crystal, symmetry, system, method, result, experimental value
rutile titania, -, -, RPBE, bulk modulus B 189 GPa, "bulk modulus = 222 GPa (rutile, isothermal, K' fixed at 4, high-pressure compression)"
Ge4 Hf1 Ti2 Zr1, P2/m, 2/2 superlattice, PBE, volume 17.9 Å³/atom, -
InTe (indium monotelluride), -, "two-dimensional (2D) nanosheet, parallel-stacked bilayer, Te on top of Te", optB86b-vdW, calculated bandgap energy 1.17 eV, -
ordered In₀.₅Ga₀.₅Sb, P3m1, -, PBEsol, formation enthalpy -0.06 eV atom⁻¹, -
Heusler Ni₂MnIn, -, -, PBEsol, formation enthalpy -0.08 eV atom⁻¹, "formation enthalpy = -97.99 kJ/mol (298 K, direct reaction calorimetry)"
rock-salt MgS, Fm-3m, -, GW (G₀W₀@PBE), calculated bandgap energy 4.17 eV, -
ordered GaTe₀.₅Se₀.₅, -, "two-dimensional (2D) nanosheet, parallel bilayer, Te-on-Se stacking", LDA, calculated minimum direct band gap 0.871 eV, -
ordered ZnS₀.₅Te₀.₅, P3m1, -, PBE, crystal density 4.904 g/cc; mean nearest-neighbour distance 2.440 Å; cell parameter a 4.104 Å; c-axis lattice parameter 6.743 Å; average distance d_avg from S to the 4 nearest atoms 2.435 Å, -